{"formula": "fluorite-type AuIn2", "xc": "r²SCAN+D4", "bulk modulus B [GPa]": 74}
{"formula": "ZrSnS4", "sg": "P2/m", "case": "at 1 GPa", "xc": "LDA", "cell volume per atom [Å^3/atom]": 21}
{"formula": "Sr2CaF6", "sg": "Immm", "xc": "GGA-PBEsol", "longest F–X distance (X = first-shell neighbor) [Å]": 2.978}
{"formula": "NbRuO4", "sg": "Cmmm", "case": "-0.5% biaxial strain in the (010) plane", "xc": "r²SCAN", "cell volume per atom [Å^3/atom]": 11}
{"formula": "monoclinic ordered Zr0.5Ti0.5O2", "sg": "C2/m, No. 12", "xc": "GGA-PBEsol", "remark": "without LO-TO splitting", "highest phonon wavenumber at q = 0 (without LO–TO splitting) [1/cm]": 839, "observed": "Zr0.5Ti0.5O2 (alloy, Pbcn): highest zone-centre phonon = 799 cm⁻¹ (Raman spectroscopy)"}
{"formula": "InSbSeTe2", "case": "2D slab", "xc": "GGA-PBEsol", "calculated energy band gap [eV]": 0.2}
{"formula": "trigonal ZrSSe", "sg": "P3m1, No. 156", "xc": "r²SCAN+rVV10", "cell volume per atom [Å^3/atom]": 24}
{"formula": "α-quartz SiO2", "sg": "P3221, No. 154", "case": "+1.2% strain applied along the [0001] axis", "xc": "GGA-PBEsol", "remark": "without LO-TO splitting", "highest phonon wavenumber at q = 0 (without LO–TO splitting) [1/cm]": 1143, "observed": "unstrained SiO2 (P3221): highest zone-centre phonon = 1157 cm⁻¹ (1.5 K, infrared reflectivity fit)"}
{"formula": "Hf3Nb3C2N4", "sg": "Cm", "xc": "GGA-PBEsol", "formation energy per atom [eV/atom]": -1.4}
{"formula": "rhombohedral In2Al2PAs3", "sg": "R3m, No. 160", "case": "-0.8% equibiaxial strain in (11-20)", "xc": "r²SCAN", "cell volume per atom [Å^3/atom]": 20}
{"formula": "hexagonal YNi5", "sg": "P6/mmm, No. 191", "case": "+2% equibiaxial strain in (0001)", "xc": "GGA-PBEsol", "cell volume per atom [Å^3/atom]": 13, "observed": "unstrained YNi5 (P6/mmm): volume = 13.58 Å³/atom (diffraction)"}
{"formula": "VF2", "sg": "P42/mnm", "case": "+0.5% biaxial strain in the (001) plane", "xc": "HSE03", "magnetic moment [μB per atom]": 1.0}
{"formula": "hexagonal close-packed La", "case": "-1.6% equibiaxial strain in (0001)", "xc": "LDA", "min. optical phonon freq. at Γ (imag. as negative) [1/cm]": 23.05}
{"formula": "InTe", "case": "2D slab, both in-plane lattice constants changed by -1%", "xc": "PW91", "conduction band minimum below the vacuum level [eV]": 3.9}
{"formula": "KBiHf2O6", "sg": "Amm2", "case": "at 5 GPa", "xc": "HSEsol", "calculated minimum direct band gap [eV]": 5.275}
{"formula": "rhombohedral KAsGeO", "sg": "R3m, No. 160", "xc": "MACE-MPA-0 (machine-learned potential)", "remark": "doubtful: it relaxed to a cell whose proportions differ from the given one's by over 8%", "bulk modulus B [GPa]": 12}